Calculated properties

| Crystal | Symmetry | System | Functional | Lattice constant a [Å] | Lattice constant c [Å] | Density [g/cm³] | Mean distance to the nearest neighbour [Å] | Shortest distance from O to its first shell of neighbours [Å] | Longest distance from O to its first shell of neighbours [Å] | expt. |
|---|---|---|---|---|---|---|---|---|---|---|
| GaN5O14 | I-4 | at 1.5 GPa | r2SCAN+D3(BJ) | 8.832 | 5.731 | 2.702 | 1.266 | 1.133 | 1.342 | GaN5O14 (I-4) at ambient pressure: a = 9.277, c = 6.115 Å (single crystal, 298 K, single-crystal X-ray diffraction) |